Calculated properties

[HSE06 hybrid DFT] tetragonal CsLi2I3 (#115): computed bandgap energy = 5.0 eV
[revTPSS] monoclinic ordered Sn0.5Ge0.5 (#12), (010) in-plane biaxial strain of -3.6% (remark: doubtful): ⟨v_F⟩ = 9.596 10⁵ m/s
[r2SCAN meta-GGA] hexagonal SrLa2Zn3Ag3 (#189): heat of formation = -0.3 eV/atom
[HSE06 hybrid DFT] tetragonal Ta2TiNb12 (#87), -2.25% uniaxial strain parallel to [001]: V/N = 18 Å3/atom
[WC] Sc4Ge2N (I4/mmm): D(E) averaged from about 0.2 eV below to about 0.2 eV above E_F = 0.855 states/eV per atom
[DFT (PBEsol)] Zr3Pt2Si4 (C2/m): D(E) averaged from about 0.2 eV below to about 0.2 eV above E_F = 0.293 states/eV per atom
[r2SCAN+D3(BJ)] triclinic C6H16Cu2N2O12 (#2), under 1.5 GPa pressure (remark: without LO-TO splitting): highest Γ-point phonon frequency = 3525 cm⁻¹
[r2SCAN meta-GGA] monoclinic Ag2CuIn2 (#12): a = 10.90 Å, lattice parameter b = 3.029 Å, c = 7.245 Å, mass density = 9.029 g/cm3, average nearest-neighbor distance = 2.692 Å, β angle of the conventional unit cell = 128.5 °
[CAM-B3LYP] triclinic ordered Si0.5Ge0.5S2 (#1): computed bandgap energy = 6.7 eV
[DFT (PBEsol)] rhombohedral Ga3AlN3P (#160), Cm ordering, 50% unlike pairs: V/N = 13 Å3/atom
[r2SCAN meta-GGA] hexagonal FeZn2Al6 (#189): D(E) averaged from about 0.2 eV below to about 0.2 eV above E_F = 0.368 states/eV per atom
[r2SCAN+rVV10] TaSn2S2Se4 (C2/m): heat of formation = -0.6 eV/atom
[r2SCAN meta-GGA] rutile tin dioxide (#136), [110]–[001] shear strain: +0.75% (remark: doubtful: two programs disagree under PBEsol): computed bandgap energy = 1.7 eV; vs expt.: unstrained SnO2 (P42/mnm): band gap = 3.6 eV (300 K, optical)
[rVV10] γ-palladium(II) chloride: hole effective mass m_h* harmonically averaged over directions = 1.677 m_e, Hill-averaged shear modulus G_H = 9.91 GPa, E_VRH = 26.53 GPa, Poisson's ratio from the Hill-averaged bulk and shear moduli = 0.338
[r2SCAN meta-GGA] Sc2ZnAl (P4/mmm): K_0 = 82 GPa
[PBEsol+D3] monoclinic ordered AuI2Br0.5Cl0.5 (#6): V/N = 31 Å3/atom
[HSE06 hybrid DFT] monoclinic BaSeCl (#12), constrained to the BaSCl lattice: m_e* = 0.85 m_e
[DFT (PBEsol)] AlCo5Ni4 (P3m1): magnetic moment per atom = 1.0 μ_B/atom
[HSE06+D3(BJ)] tetragonal NpOI (#129): largest on-site spin moment = 3.387 μB
[DFT-LDA] monoclinic ordered In0.5Ga0.5Se0.125S0.125Te0.75 (#6) (remark: doubtful: it includes the strain energy of another functional's geometry): heat of formation = -0.3 eV/atom
[BEEF-vdW] monoclinic Ba3Zn2Pb2Ge2 (#8): V/N = 33 Å3/atom
[HSE06 hybrid DFT] rhombohedral SnNS3 (#148), uniaxially strained by -3.6% along [11-20], zero transverse strain: D(E) averaged from about 0.2 eV below to about 0.2 eV above E_F = 0.134 states/eV per atom
[r2SCAN+D3(BJ)] triclinic Pb4H6Cl10Si4 (#2), under 1.5 GPa pressure: a = 6.370 Å, lattice parameter b = 9.299 Å, c = 9.521 Å, mass density = 4.077 g/cm3, average nearest-neighbor distance = 1.933 Å, shortest Cl–X distance (X in the first shell) = 2.039 Å
[r2SCAN+rVV10] monoclinic La2ScAlO6 (#12): hole effective mass m_h* harmonically averaged over directions = 1.476 m_e
[HSE06 hybrid DFT] tetragonal ordered Ba0.5Ca0.5Zr0.5Ti0.5O3 (#99), constrained to the BaPbZrTiO6 lattice: computed lowest direct band-gap energy E_dir = 3.556 eV
[vdW-DF-C09] HfMgTi2Sb2 (I4mm): heat of formation = -0.4 eV/atom
[DFT (PBEsol)] rhombohedral Fe2Ir2Pd3 (#160): D(E) averaged from about 0.2 eV below to about 0.2 eV above E_F = 1.149 states/eV per atom, spin polarization near the Fermi level = 10.92 %, largest on-site spin moment = 2.708 μB
[DFT (PBEsol)] tetragonal Cr5Ir (#123), (001) in-plane biaxial strain of +3% (remark: doubtful): V/N = 12 Å3/atom
[PBEsol+DMFT] Fe2S3N (Cc): largest paramagnetic-state d-shell local moment at long times = 0.332 μB, largest instantaneous d-electron local moment = 1.553 μB, ratio of the quasiparticle effective mass to the band mass = 1.531
[optB88-vdW] tetragonal NbZn2Tl (#123): V/N = 18 Å3/atom
[HSE06 hybrid DFT] CsTlSe (P4/nmm): a = 5.237 Å, c = 8.633 Å, mass density = 5.838 g/cm3, average nearest-neighbor distance = 3.401 Å
[r2SCAN meta-GGA] RhCoAl2 (P4/mmm), P4/mmm order with 33% unlike pairs (remark: doubtful: it includes the strain energy of another functional's geometry): relative energy E_rel (reference: Fm-3m ordering) = -28.14 meV/atom